Simulation summary

HSE06 run on LiBiBr4, sheet finished: theoretical band gap = 3.32 eV
PBEsol run on WNbSi2 (space group Immm) finished: energy of formation = -0.13 eV per atom
SevenNet-0 (machine-learned potential) run on InAlO3 (space group Pm-3m) finished: energy of formation = -1.89 eV per atom
TPSS run on Zr2TiN3 (space group Immm) finished: density of states within about 0.2 eV of the Fermi level = 0.390 states/eV per atom
PET-OMat-S (machine-learned potential) run on Sc4GaB2N7 (space group Cm) finished: lowest optical phonon at the zone centre (negative if imaginary) = 96.38 cm⁻¹
PBEsol run on ordered PbS0.25Se0.25Te0.5 (space group Pmm2), -1.6% equibiaxial strain in (010) finished: volume = 29.2 Å³ per atom
LDA run on SnSSe (space group P-3m1), +1% equibiaxial strain in (0001) finished: theoretical smallest direct gap = 0.725 eV
LAK run on Ta3Cr3N4 (space group P4mm), at the lattice parameters of Ta3W3N4 finished: density of states within about 0.2 eV of the Fermi level = 0.287 states/eV per atom, spin polarisation near the Fermi level = -7.06 %, largest spin moment on one atom = 3.285 μB
PET-OMat-S (machine-learned potential) run on ordered NiGe0.5Si0.5 (space group Cm) finished: volume = 12.9 Å³ per atom
PBEsol run on WSiC2 (space group P3m1), 12% unlike-species pairs, P3m1 ordering finished: volume = 11.5 Å³ per atom
PBE run on NaAg2 (space group Fd-3m), external pressure of 2.5 GPa finished: bulk modulus = 60 GPa
PET-OMAD-S (machine-learned potential) run on ZrS2 (space group P21/c) finished: bulk modulus = 60 GPa [lab value: ZrS2 (P-3m1): bulk modulus 32.7 GPa (powder, synchrotron XRD without pressure medium)]
rSCAN run on PdNi3Al4 (space group P4/mmm) finished: density of states within about 0.2 eV of the Fermi level = 0.373 states/eV per atom
PBEsol run on ordered ZnSe0.4Te0.6 (space group R3m), -3.6% equibiaxial strain in (0001) finished: strain normal to the (0001) plane = 2.408 %
r2SCAN run on antifluorite Mg2Sn, external pressure of 2 GPa finished: volume = 24.6 Å³ per atom [lab value: Mg2Sn (Fm-3m) at ambient pressure: volume 25.73 Å³/atom (diffraction)]
PBE+U run on Na5VO5 (space group C2/c) finished: energy of formation = -2.01 eV per atom